First-principles data

NiSi (nickel silicide) [Pmmn] by DFT (LDA) -> average volume per atom 11.1 Å^3/atom [experiment: NiSi (Pnma): volume = 12.10 Å³/atom (diffraction)]
Al2InNAs2 [P3m1], -1% biaxial strain in the (0001) plane by rMS-RPBEl -> calculated band gap 0.00 eV
Al4N3P [Cm] by DFT-r2SCAN -> electron effective mass m* 0.28 mₑ
SrYScTe4 (strontium yttrium scandium telluride) [P2/m], +1.6% biaxial strain in the (001) plane by DFT-HSE06 (remark: without LO-TO splitting) -> highest-frequency Γ mode without LO–TO splitting 223 1/cm
V5Pt [Cmmm] by RPA@r2SCAN -> E_form -0.32 eV atom⁻¹
intermetallic YSc2Pt6Pd3 [C2/m] by WC (remark: doubtful: it includes the strain energy of another functional's geometry) -> mixing energy relative to YPt2Pd and ScPt2Pd in the P4/mmm structure 9.822 meV/atom
Nb2VC3 (niobium vanadium carbide) [P4/mmm] by DFT-r2SCAN -> mean density of states in a window of roughly ±0.4 eV centred on E_F 0.465 states/eV per atom
intermetallic PdCuZn2 [Pmmn] by DFT-HSE06 -> calculated band gap 0.00 eV